[r²SCAN with spin–orbit coupling] Eu₃(BO₃)₂ (space group C2/c, monoclinic): spin magnetization = 1.65 T
[r²SCAN with spin–orbit coupling] CoNi₂Al₃ (space group P4/mmm, tetragonal): spin magnetization = 0.16 T
[r²SCAN with spin–orbit coupling] Mn₂Fe₃ (space group P4/mmm, tetragonal): spin magnetization = 0.47 T
[r²SCAN with spin–orbit coupling] CrFe₄Pd (space group F-43m, cubic): spin magnetization = 1.08 T
[r²SCAN with spin–orbit coupling] ZrNi₄Sn (space group F-43m, cubic): spin magnetization = 0.10 T
[r²SCAN with spin–orbit coupling] FePd2 (space group P-3m1): spin magnetization = 1.05 T
[r²SCAN with spin–orbit coupling] MnCoPtGa (space group F-43m, cubic): spin magnetization = 1.11 T
[r²SCAN with spin–orbit coupling] Mn2CoSi (space group I4/mmm): spin magnetization = 0.76 T
[r²SCAN with spin–orbit coupling] Ti₃MnCo₄ (space group R-3m, rhombohedral): spin magnetization = 0.77 T
[r²SCAN with spin–orbit coupling] V2Co21B6 (space group Fm-3m): spin magnetization = 1.05 T
[r²SCAN with spin–orbit coupling] CuC₂O₄·3H₂O (space group Pcca, orthorhombic): spin magnetization = 0.08 T
[r²SCAN with spin–orbit coupling] Fe12CoGe3 (space group Pm-3m): spin magnetization = 2.00 T
[r²SCAN with spin–orbit coupling] Ba₃EuBr₄F₄ (space group P4mm, tetragonal): spin magnetization = 0.28 T
[r²SCAN with spin–orbit coupling] CuMn5Se8 (space group F-43m): spin magnetization = 0.78 T
[r²SCAN with spin–orbit coupling] HfTiFeIr (space group F-43m, cubic): spin magnetization = 0.18 T
[r²SCAN with spin–orbit coupling] V₂Mn₂Ga (space group I4mm, tetragonal): spin magnetization = 0.18 T
[r²SCAN with spin–orbit coupling] RbKOs₂O₈ (space group I-4m2, tetragonal): spin magnetization = 0.10 T
[r²SCAN with spin–orbit coupling] WNi₄Ir (space group F-43m, cubic): spin magnetization = 0.31 T
[r²SCAN with spin–orbit coupling] Fe2NiAl (space group F-43m): spin magnetization = 1.27 T; vs experimental value: saturation moment per atom 1.115 μB (inverse Heusler, Hg2CuTi type, SQUID magnetometry)
[r²SCAN with spin–orbit coupling] EuAl₂As₂O₇ (space group R32, rhombohedral): spin magnetization = 0.45 T
[r²SCAN with spin–orbit coupling] TaFe₄Sn (space group F-43m, cubic): spin magnetization = 1.25 T
[r²SCAN with spin–orbit coupling] beta-MnB: spin magnetization = 1.46 T; vs experimental value: saturation moment per atom 0.96 μB (0 K)
[r²SCAN with spin–orbit coupling] Sc6FeGe2 (space group P-62m): spin magnetization = 0.06 T
[r²SCAN with spin–orbit coupling] FeCo₃Al₂ (space group P4/mmm, tetragonal): spin magnetization = 0.89 T
[r²SCAN with spin–orbit coupling] Zr₂FeCo (space group Fm-3m, cubic): spin magnetization = 0.22 T
[r²SCAN with spin–orbit coupling] Fe₂AlSi (space group Fm-3m, cubic): spin magnetization = 0.10 T
[r²SCAN with spin–orbit coupling] VMnFe₂ (space group F-43m, cubic): spin magnetization = 1.26 T
[r²SCAN with spin–orbit coupling] MnNiRhIn (space group F-43m): spin magnetization = 1.00 T
[r²SCAN with spin–orbit coupling] Fe₆Ni₅Ga (space group Immm, orthorhombic): spin magnetization = 1.70 T
[r²SCAN with spin–orbit coupling] K₆VBr₈ (space group Fm-3m, cubic): spin magnetization = 0.07 T
[r²SCAN with spin–orbit coupling] GdLu(PO₄)₂ (space group I-4m2, tetragonal): spin magnetization = 0.57 T
[r²SCAN with spin–orbit coupling] NbFe₄Zn (space group F-43m, cubic): spin magnetization = 1.09 T